Task: estimate the PBE0@PBE result for wurtzite GaN (P63mc) (+2.4% biaxial strain in the (11-20) plane).
Answer: calculated smallest direct gap 3.376 eV
Experiment gives unstrained GaN (P63mc) a band gap of 3.36 eV (bulk).

Q: What does r²SCAN+D4 give for InKSe2 (#122)?
A: The calculated smallest direct gap is 1.835 eV.
In experiments on InKSe2 (C2/c), the band gap is 2.71 eV (film, UV/visible spectroscopy).

Task: estimate the HSE06@PBE result for BaSrAs4O12 (P2/m).
Answer: calculated smallest direct gap 4.986 eV

Q: What does hybrid DFT (HSE06) give for ordered Hf0.5Zr0.5O2 (#65) (+1% (001) biaxial strain)?
A: The calculated smallest direct gap is 5.136 eV.

Task: estimate the PBE+D3(BJ) result for ordered In0.75Ga0.25Se (#156) (ε_biax = +2% in the (0001) plane, all other strains zero) (remark: doubtful: the gap is so narrow that the bands may be crossed or inverted).
Answer: calculated smallest direct gap 0.106 eV

Task: estimate the HSE06@PBE result for hafnium(IV) chloride (#13) (applied [010]–[001] shear of +6.75%).
Answer: calculated smallest direct gap 5.399 eV

Q: What does HSE06@PBE give for rhombohedral germanium(II) telluride (-0.5% (11-20) biaxial strain)?
A: The calculated smallest direct gap is 0.715 eV.

Task: estimate the DFT (PBEsol) result for Ga2InYO6 (#164).
Answer: calculated smallest direct gap 2.200 eV